Calculated properties

[r2SCAN+rVV10] rutile-based superlattice of TiO₂ and SiO₂ layered parallel to the (110) plane, 1 and 3 cation planes in turn, stress-free, space group Pmm2, the ideal rutile cell's axes a ≤ b (remark: not checked against measurements): length of lattice vector a = 4.304 Å, b lattice parameter = 4.304 Å, c-axis length = 2.734 Å, V_f.u. = 25.32 Å³, max(abs(α − 90°), abs(β − 90°), abs(γ − 90°)) = 0.1 deg
[r2SCAN meta-GGA] tetragonal Ir₂YSi₂ (space group I4/mmm, #139): length of lattice vector a = 4.0633 Å, c-axis length = 9.9299 Å [measured: a = 4.048 Å (ThCr2Si2-type (low-temperature polymorph), 300 K, powder XRD)]
[DFT (PBEsol)] rutile TiO2, (110) film at 0% biaxial strain, space group I212121, the ideal rutile cell's axes a ≤ b (remark: not checked against measurements; its symmetry isn't settled): length of lattice vector a = 4.593 Å, b lattice parameter = 4.593 Å, c-axis length = 2.939 Å, V_f.u. = 31.00 Å³
[r2SCAN+rVV10] rutile TiO2 with 2 Sc for Ti and 2 Cl for O in 8 formula units, lowest arrangement found, stress-free, space group Imma, the ideal rutile cell's axes a ≤ b (remark: not checked against measurements): length of lattice vector a = 4.799 Å, b lattice parameter = 4.799 Å, c-axis length = 3.087 Å, V_f.u. = 35.32 Å³, max(abs(α − 90°), abs(β − 90°), abs(γ − 90°)) = 6.5 deg
[DFT (PBEsol)] polar orthorhombic (Pca21) HfO2 with Sc on 6.25% of the cation sites, compensating vacancies on 1.56% of the O sites and uncompensated vacancies on 1.56% of the O sites, stress-free, one quasi-random Hf30Sc2O62 cell (remark: not checked against measurements): unit-cell dimension a = 5.217 Å, unit-cell parameter b = 5.013 Å, unit-cell parameter c = 5.046 Å
[DFT (PBEsol)] cubic metallic rhodium (space group Fm3̄m, #225), P = 4 GPa, hydrostatic and constant: length of lattice vector a = 3.764 Å [measured: Rh (fcc, Fm-3m) at ambient pressure: a = 3.8 Å]
[r2SCAN+rVV10] wurtzite AlN with 8.33% In on the cation sublattice, the In atoms occupying only every other basal plane, σ = 0, Al₄₄In₄N₄₈ supercell (remark: not checked against measurements): unit-cell dimension a = 3.138 Å, unit-cell parameter c = 5.039 Å
[DFT-LDA] calcium and zirconium co-doped GaN, hexagonal BN-like polymorph with planarity enforced, 8.33% and 8.33% of cation sites respectively, fully relaxed Ga₄₀Ca₄Zr₄N₄₈ supercell, one special quasi-random structure (remark: not checked against measurements): unit-cell dimension a = 3.377 Å, unit-cell parameter c = 4.631 Å
[DFT (PBEsol)] polar orthorhombic HfO₂ (space group 29) with cation-site Y at 6.25% and compensating O vacancies on 1.56% of the O sublattice, fully relaxed Hf₃₀Y₂O₆₃ supercell, one special quasi-random structure: unit-cell dimension a = 5.241 Å, unit-cell parameter b = 5.033 Å, unit-cell parameter c = 5.070 Å
[DFT (PBEsol)] rock-salt GaN co-doped with 25 at.% Mg and 12.5 at.% Nb (cation basis), fully relaxed Ga₃₀Mg₁₂Nb₆N₄₈ supercell, one special quasi-random structure (remark: not checked against measurements): unit-cell dimension a = 4.287 Å
[r2SCAN+rVV10] ZnO (wurtzite), Sc content 4.17% of cation sites, compensating cation vacancies 2.08% of cation sites, fully relaxed Zn₄₅Sc₂O₄₈ supercell, one special quasi-random structure: unit-cell dimension a = 3.245 Å, unit-cell parameter c = 5.149 Å
[DFT-LDA] tin-doped Hf₀.₅Zr₀.₅O₂ in the polar Pca2_1 phase, Sn on 6.25% of cation sites, (001) film, biaxial strain ε = +2%, one quasi-random cation arrangement in a Hf₁₅Zr₁₅Sn₂O₆₄ cell (remark: not checked against measurements): unit-cell dimension a = 5.305 Å, unit-cell parameter b = 5.095 Å, unit-cell parameter c = 4.957 Å